Simulation summary

[DFT (PBE)] cubic CsPbBr3 [Pm-3m]: harmonic mean of the directional hole effective masses = 0.176 m_0 [measured: CsPbBr3 (Pnma): hole mass = 0.24 m_e (single crystal, angle-resolved photoelectron spectroscopy)]
[DFT (PBEsol)] Ta3VO10 [Pm], +1.5% biaxial strain in the (001) plane: harmonic mean of the directional hole effective masses = 2.907 m_0, strain-induced change in total energy = 4.659 meV/atom, average in-plane stress (tensile positive) = 3.949 GPa
[DFT (r2SCAN)] GaAl2BN4 [Pm]: harmonic mean of the directional hole effective masses = 0.678 m_0
[SCAN] ordered LiTa0.5Nb0.5O3 [R-3]: harmonic mean of the directional hole effective masses = 1.808 m_0
[LAK] HfWO5 [I4mm], at 6 GPa (remark: doubtful): harmonic mean of the directional hole effective masses = 1.624 m_0
[DFT (r2SCAN)] Cs2AgInCl6 (cesium silver indium chloride) [Fm-3m], using the Cs2AgInBr6 cell parameters (remark: doubtful): harmonic mean of the directional hole effective masses = 0.867 m_0
[DFT (PBEsol)] ordered Sc0.75In0.25N [R-3m]: harmonic mean of the directional hole effective masses = 0.394 m_0
[DFT (r2SCAN)] ordered Na1.5Li0.5ZnS2 [Imm2], uniaxially strained by +2.4% along [100], zero transverse strain (remark: doubtful): harmonic mean of the directional hole effective masses = 0.732 m_0
[DFT (PBEsol)] Pb2AlTaO6 (lead aluminum tantalum oxide) [P4/mmm], (001)-plane biaxial strain: -1%: harmonic mean of the directional hole effective masses = 0.515 m_0
[DFT (PBEsol)] TlPbI3 (thallium lead iodide) [Cmcm]: harmonic mean of the directional hole effective masses = 0.814 m_0
[rev-vdW-DF2] ordered PbS0.25Se0.25Te0.5 [Pm] (remark: doubtful): harmonic mean of the directional hole effective masses = 0.143 m_0
[DFT (PBE)] ordered CdS0.25Se0.5Te0.25 [Pm], +0.75% [010] uniaxial strain (remark: doubtful: the gap is so narrow that the bands may be inverted): harmonic mean of the directional hole effective masses = 0.145 m_0